Task: estimate the MACE-MPA-0+D3(BJ) (machine-learned potential) result for In<sub>4</sub>GaAl<sub>2</sub>P<sub>7</sub> (R3m, rhombohedral) (uniaxial strain ∥ [0001]: -3%).
Answer: mean atomic volume 23 Å3/atom

Q: What does Stillinger-Weber (force field) give for ordered Cd<sub>0.5</sub>Zn<sub>0.5</sub>S (P-4m2, tetragonal) (P-4m2 configuration)?
A: The mean atomic volume is 22 Å3/atom.

Q: What does SevenNet-l3i5 (machine-learned potential) give for TaNb<sub>2</sub>C<sub>3</sub> (Amm2, orthorhombic) (remark: without LO-TO splitting)?
A: The highest optical phonon frequency at Γ is 500 cm^-1.

Q: What does PET-OMAD-S (machine-learned potential) give for ScInAl<sub>2</sub>N<sub>4</sub> (I-4, tetragonal)?
A: The bulk modulus B is 164 GPa.

Task: estimate the PBEsol result for Cu<sub>2</sub>MnSn (Ama2, orthorhombic) (uniaxial strain ∥ [100]: +1%) (remark: not the ground state).
Answer: mean atomic volume 14 Å3/atom
In the lab, unstrained Cu2MnSn (Fm-3m) shows a volume of 14.72 Å³/atom (diffraction).

Q: What does r2SCAN give for NiPt (R-3m, rhombohedral)?
A: The net magnetization is 0.6 Bohr magnetons per atom.
In the lab, Ni0.5Pt0.5 (alloy, Fm-3m) shows a saturation moment per atom of 0.22 μB (average moment per atom).

Task: estimate the LDA result for FePt<sub>3</sub> (P4/mmm, tetragonal).
Answer: D(E) averaged from about 0.4 eV below to about 0.4 eV above E<sub>F</sub> 1.020 states/eV per atom and maximum atom-resolved spin moment 3.136 Bohr magnetons
As measured, FePt3 (Cu3Au type, Pm-3m) has an ordered moment of 3.3 μB (for Fe, atomically ordered, neutron diffraction).

Q: What does PBE give for zinc-blende AlP (F-43m) (-1.6% biaxial strain in the (111) plane)?
A: The electron band mass is 0.33 m_e.